Task: estimate the HSE06 hybrid DFT result for BaSrMgMoO6 (F-43m, No. 216).
Answer: calculated lowest direct bandgap 3.50 eV and calculated SOC-corrected band gap 3.42 eV

Task: estimate the HSE06 hybrid DFT result for Na4Sn3GeP4 (P3m1, No. 156).
Answer: calculated lowest direct bandgap 1.70 eV

Q: What does HSE06 hybrid DFT give for Ba2InBi2F (P4_2/mcm, No. 132)?
A: The calculated lowest direct bandgap is 1.42 eV and the calculated SOC-corrected band gap is 0.69 eV.

Task: estimate the HSE06 hybrid DFT result for BaGe (P2_1/c, No. 14).
Answer: calculated lowest direct bandgap 0.59 eV and calculated SOC-corrected band gap 0.48 eV

Task: estimate the r2SCAN meta-GGA result for LiIrO3 (C2/m).
Answer: calculated lowest direct bandgap 0.50 eV

Task: estimate the r2SCAN+rVV10 result for Tl2HfCl6 (Fm-3m, No. 225).
Answer: calculated lowest direct bandgap 4.34 eV

Q: What does HSE06 hybrid DFT give for Mg4PoSe3 (Pmn2_1, No. 31)?
A: The calculated lowest direct bandgap is 2.96 eV.

Task: estimate the HSE06 hybrid DFT result for Y2HgSe2S2 (P-3m1, No. 164).
Answer: calculated lowest direct bandgap 2.96 eV and calculated SOC-corrected band gap 2.66 eV

Task: estimate the r2SCAN meta-GGA result for SrPdSnSe2S2 (P4/nbm, No. 125).
Answer: calculated lowest direct bandgap 1.37 eV

In experiments on YTaO4 (C2/c), the band gap is 5.0 eV (transmittance). In experiments on YTaO4 (M' monoclinic, P2/c), the density is 7.55 g/cm³ (lightly doped phosphor).
Q: What does HSE06 hybrid DFT give for M'-YTaO4?
A: The calculated lowest direct bandgap is 6.15 eV, the ρ_calc is 7.53 g/cm3 and the signed distance to the hull of all other phases (positive above) is -61 meV per atom.

Task: estimate the HSE06 hybrid DFT result for BiCu3Al4O12 (Im-3).
Answer: calculated lowest direct bandgap 2.59 eV

Task: estimate the HSE06 hybrid DFT result for GaRhO3 (R-3, No. 148).
Answer: calculated lowest direct bandgap 3.39 eV and calculated SOC-corrected band gap 3.34 eV

Q: What does HSE06 hybrid DFT give for LaMoO4Cl (Pc)?
A: The calculated lowest direct bandgap is 4.14 eV.

Task: estimate the r2SCAN meta-GGA result for KNb5O8 (C2/m, No. 12).
Answer: calculated lowest direct bandgap 0.56 eV

Q: What does HSE06 hybrid DFT give for half-Heusler HfPtSn?
A: The calculated lowest direct bandgap is 2.46 eV and the calculated SOC-corrected band gap is 1.12 eV.

Q: What does HSE06+D3 give for Li2Al2Te3Se (C2, No. 5)?
A: The calculated lowest direct bandgap is 3.01 eV and the ρ_calc is 4.17 g/cm3.

Q: What does HSE06 hybrid DFT give for Mg4RuO5 (C2/m, No. 12)?
A: The calculated lowest direct bandgap is 3.37 eV and the calculated SOC-corrected band gap is 2.71 eV.

Q: What does HSE06 hybrid DFT give for Na6(BO4)(BO3) (Pc)?
A: The calculated lowest direct bandgap is 4.91 eV, the ρ_calc is 2.47 g/cm3 and the signed distance to the hull of all other phases (positive above) is 54 meV per atom.

Q: What does HSE06 hybrid DFT give for Ca7Bi2TeI6 (P-31m, No. 162)?
A: The calculated lowest direct bandgap is 2.29 eV, the calculated SOC-corrected band gap is 1.65 eV, the ρ_calc is 4.26 g/cm3 and the signed distance to the hull of all other phases (positive above) is 7 meV per atom.

Q: What does HSE06 hybrid DFT give for Li4Cu2Zn7Al4Se16 (I-42m, No. 121)?
A: The calculated lowest direct bandgap is 2.29 eV.

Q: What does r2SCAN meta-GGA give for HfZrO4 (Cmmm, No. 65)?
A: The calculated lowest direct bandgap is 4.20 eV.

Task: estimate the HSE06 hybrid DFT result for Tl2Si2O7 (C2/m, No. 12).
Answer: calculated lowest direct bandgap 3.29 eV, calculated SOC-corrected band gap 2.67 eV, ρ_calc 6.84 g/cm3 and signed distance to the hull of all other phases (positive above) 17 meV per atom

Q: What does r2SCAN+rVV10 give for CuHgBeAlTe4 (I-4, No. 82)?
A: The calculated lowest direct bandgap is 1.27 eV.

Q: What does HSE06 hybrid DFT give for CuPt-ordered GaAlAs2 (R3m)?
A: The calculated lowest direct bandgap is 1.69 eV, the ρ_calc is 4.46 g/cm3 and the signed distance to the hull of all other phases (positive above) is 3 meV per atom.

Task: estimate the HSE06 hybrid DFT result for Sr2ScGaSe5 (Cmc21).
Answer: calculated lowest direct bandgap 2.24 eV and ρ_calc 4.84 g/cm3

Task: estimate the HSEsol result for Ba12Zn12ZrSnS28 (I4/m, No. 87).
Answer: calculated lowest direct bandgap 2.58 eV, calculated SOC-corrected band gap 2.48 eV, ρ_calc 4.58 g/cm3 and signed distance to the hull of all other phases (positive above) 14 meV per atom

Task: estimate the r2SCAN meta-GGA result for SnTc2Br6 (P3, No. 143).
Answer: calculated lowest direct bandgap 0.24 eV

Q: What does HSE06 hybrid DFT give for In2HfO5 (Pnma, No. 62)?
A: The calculated lowest direct bandgap is 3.17 eV and the calculated SOC-corrected band gap is 3.12 eV.

Task: estimate the HSE06 hybrid DFT result for Ag2MgGeO4 (C2/m, No. 12).
Answer: calculated lowest direct bandgap 2.41 eV and calculated SOC-corrected band gap 1.94 eV

Q: What does DFT (PBEsol) give for KS9 (C2, No. 5)?
A: The calculated lowest direct bandgap is 1.77 eV.

Q: What does HSE06 hybrid DFT give for Ti(SO4)(OH)2 (Pnma, No. 62)?
A: The calculated lowest direct bandgap is 4.63 eV.

Task: estimate the HSE06 hybrid DFT result for RbCu2NbSe2S2 (Ama2).
Answer: calculated lowest direct bandgap 2.58 eV, calculated SOC-corrected band gap 2.56 eV, ρ_calc 4.15 g/cm3 and signed distance to the hull of all other phases (positive above) -4 meV per atom